{"formula": "Fe2CoNi", "sg": "R3m", "case": "(11-20) surface, 3.7 Å film", "xc": "r²SCAN+rVV10", "remark": "doubtful: it includes the strain energy of another functional's geometry", "surface formation energy [J/m^2]": 2.64}
{"formula": "WMoS3Se", "sg": "Imm2", "case": "neutral W vacancy, 24-atom cell, from the pure elements", "xc": "r²SCAN+D3(BJ)", "formation energy [eV]": 5.37}
{"formula": "Al1 C1 Co2 Ru1", "sg": "P4/mmm, tetragonal", "case": "neutral antisite Co on the Ru sublattice (Co_Ru), pure-element reservoirs, 30-atom supercell", "xc": "r2SCAN", "remark": "doubtful", "formation energy [eV]": 0.36}
{"formula": "Br5 Fr2 Nb1 Se1", "sg": "I4mm, tetragonal", "xc": "PBEsol", "C33 [GPa]": 15.80, "C44 [GPa]": 6.59, "Poisson's ratio (Voigt–Reuss–Hill average)": 0.284, "vL (polycrystal) [km s⁻¹]": 1.862, "polycrystalline shear wave velocity [km s⁻¹]": 1.022, "Debye temperature from elastic wave velocities [K]": 104.0}
{"formula": "Sc1 Te1", "sg": "P63/mmc, hexagonal", "case": "substitutional Nb on the Sc site (Nb_Sc), site fraction 1/16", "xc": "r2SCAN", "lattice constant a [Å]": 4.103, "c-axis length [Å]": 13.82, "doped-site bond distance d_avg, averaged over the 6 nearest neighbours [Å]": 2.958, "relative change in volume per atom [%]": -0.734}
{"formula": "Co3Ag2Al", "sg": "C2/m", "case": "(100) surface, 4.1 Å film", "xc": "SOGGA", "N(E) within ~0.2 eV of EF [states/eV per atom]": 1.344, "spin polarization P close to the Fermi level [%]": -73.32, "maximum local spin moment [μB]": 1.724}
{"formula": "Ir3 Rh1 Sr2", "sg": "R-3m, rhombohedral", "case": "neutral Sr vacancy defect (v_Sr), 24-atom supercell", "xc": "vdW-DF3-opt1", "N(E) within ~0.4 eV of EF [states/eV per atom]": 1.136}
{"formula": "SrCuAs", "sg": "P63/mmc", "xc": "r2SCAN", "lattice constant a [Å]": 4.246, "c-axis length [Å]": 8.570, "expt.": "a = 4.273 Å (X-ray diffraction)"}